compound, symmetry, theory, longitudinal speed of sound [km/s], transverse speed of sound [km/s], Debye temperature [K], lab value
B1 rubidium chloride, -, r²SCAN+rVV10, 3.25, 1.74, 165, "longitudinal speed of sound = 3.077 km/s (isotropic speed), transverse speed of sound = 1.653 km/s (rock salt, 300 K, Hill average of single-crystal elastic constants, ultrasonic pulse), Debye temperature = 157 K (NaCl type, diffraction, from X-ray Debye-Waller factors)"
fcc calcium, Fm-3m, revPBE, 4.24, 2.34, 213, "longitudinal speed of sound = 4.39 km/s, transverse speed of sound = 2210 m/s, or 2.21 km/s (fcc (A1), 348 K), Debye temperature = 230 K (fcc, low-temperature value)"
A15 IrV3, Pm-3n, revPBE+D3, 6.43, 3.58, 502, "Debye temperature = 445 K (calorimetric, specific heat)"
lanthanum oxysulfate, C2/c, PBE+D3, 5.43, 2.72, 378, "Debye temperature = 360 K (powder, calorimetric, common value for Y, La, Eu compounds, ±50 K)"
diamond cubic silicon, -, r²SCAN+D4, 9.03, 5.44, 657, "longitudinal speed of sound = 8433 m/s (diamond structure), transverse speed of sound = 5.344 km/s (cubic, 0 K), Debye temperature = 645 K (compiled low-temperature limit)"
tetradymite-type Sb2Te2Se, -, LDA, 3.42, 1.99, 207, -
RbBi2, Fd-3m, r2SCAN, 2.44, 1.15, 115, "Debye temperature = 127 K (single crystal, calorimetric, low-temperature specific heat)"
α-bismuth(III) telluride, -, revPBE+D3, 3.07, 1.79, 173, "longitudinal speed of sound = 2600 m/s (bulk reference value), transverse speed of sound = 1.55 km/s (polycrystal, 300 K, resonant ultrasound), Debye temperature = 155 K (calorimetric, near 0 K, from T^3 law)"